- wurtzite ZnO in P63mc: DFT (PBEsol) (remark: without LO-TO splitting) ω_max(Γ) 532 cm-1 [lab value: highest zone-centre phonon 552 cm⁻¹ (the silent B1 mode, at 10 K, by inelastic neutron scattering, on a single crystal)]
- ordered Hg₀.₅Zn₀.₅Se₀.₅Te₀.₅ in R3m, No. 160, -3% uniaxial strain along [0001], other dimensions held: MACE-MPA-0 (machine-learned potential) (remark: without LO-TO splitting) ω_max(Γ) 197 cm-1
- hcp Cu in P63/mmc, +3% uniaxial strain along [11-20]: MACE-MPA-0 (machine-learned potential) (remark: without LO-TO splitting) ω_max(Γ) 236 cm-1
- ordered In₀.₅GaAl₀.₅S₃ in Cm, No. 8: MACE-MPA-0 (machine-learned potential) (remark: without LO-TO splitting) ω_max(Γ) 408 cm-1
- YSc3In3N7 in I4mm: PET-OMat-S (machine-learned potential) (remark: without LO-TO splitting) ω_max(Γ) 618 cm-1
- Te₂Ta₂O₉ in Fdd2, No. 43: MACE-MPA-0 (machine-learned potential) (remark: without LO-TO splitting) ω_max(Γ) 856 cm-1
- MoVTaP₃ in P6̄, No. 174: PET-OMAD-S (machine-learned potential) (remark: without LO-TO splitting) ω_max(Γ) 404 cm-1
- CuAu-ordered In₀.₅Ga₀.₅Sb in P4̄m2, No. 115: rSCAN (remark: without LO-TO splitting) ω_max(Γ) 215 cm-1
- SrSe in Fm3̄m, No. 225, on the lattice of SrS: PET-OMat-S (machine-learned potential) (remark: without LO-TO splitting) ω_max(Γ) 161 cm-1 [lab value: unstrained SrSe (Fm-3m): zone-centre TO phonon 141 cm⁻¹]
- Sn₂CuAuNi₄ in R3̄m, No. 166: PET-OMat-S (machine-learned potential) (remark: without LO-TO splitting) ω_max(Γ) 210 cm-1
- B2 GaRu: DFT (PBEsol) (remark: without LO-TO splitting) ω_max(Γ) 223 cm-1
- ordered InP₀.₅As₀.₅ in P4̄m2, No. 115, +2.4% biaxial strain in the (001) plane, other dimensions held: PET-MAD-S 1.6+D3(BJ) (machine-learned potential) (remark: without LO-TO splitting) ω_max(Γ) 280 cm-1
- BiTiBaNaO₆ in F4̄3m, No. 216: DFT (PBE) (remark: without LO-TO splitting) ω_max(Γ) 722 cm-1
- matlockite-type BaFCl in P4/nmm, +2.4% biaxial strain in the (001) plane, other dimensions held: DFT (PBE) (remark: without LO-TO splitting) ω_max(Γ) 255 cm-1
- ordered Sn₀.₅Si₀.₅ZrO₄ in Cmm2, No. 35: rigid-ion Morse (force field) (remark: without LO-TO splitting) ω_max(Γ) 970 cm-1
- ordered W₀.₇₅Mo₀.₂₅O₃ in Pmm2, No. 25: PET-OMAD-S (machine-learned potential) (remark: without LO-TO splitting) ω_max(Γ) 1012 cm-1